PET-OMat-S+D3(BJ) (machine-learned potential) gives gamma-In2S3 in P-3m1 a cell volume per atom of 22.3 Å^3/atom. When In2S3 (R-3c) is measured, the volume is 21.83 Å³/atom (diffraction).
r²SCAN predicts that ZrN in P63/mmc has a cell volume per atom of 12.1 Å^3/atom. Experimentally, ZrN (Fm-3m) has a volume of 11.99 Å³/atom (diffraction).
PET-OMat-S (machine-learned potential) gives LuYSi<sub>2</sub>O<sub>7</sub> in C2 (P = 3 GPa) a cell volume per atom of 12.7 Å^3/atom.
PET-OMat-S (machine-learned potential) gives Sn<sub>2</sub>Ga<sub>3</sub>Ag<sub>3</sub> in Pmm2 (P = 2 GPa) a cell volume per atom of 20.0 Å^3/atom.
GGA-PBEsol predicts that ordered Ge<sub>0.7</sub>Si<sub>0.3</sub> in R3m (-1% uniaxial strain parallel to [11-20]) has a cell volume per atom of 21.7 Å^3/atom.
PET-MAD-S 1.6 (machine-learned potential) predicts that Rh<sub>6</sub>ScC<sub>2</sub>Se<sub>2</sub> in Pm (biaxial ε<sub>∥</sub> = +3%, (010) plane) has a cell volume per atom of 14.9 Å^3/atom.
GGA-PBEsol gives SnSi<sub>5</sub>C<sub>6</sub> in P3m1 (P = 15 GPa) a cell volume per atom of 10.5 Å^3/atom.
MACE-MPA-0 (machine-learned potential) gives ordered HgSe<sub>0.8</sub>Te<sub>0.2</sub> in I-4m2 (-1% uniaxial strain parallel to [001]) a cell volume per atom of 32.2 Å^3/atom.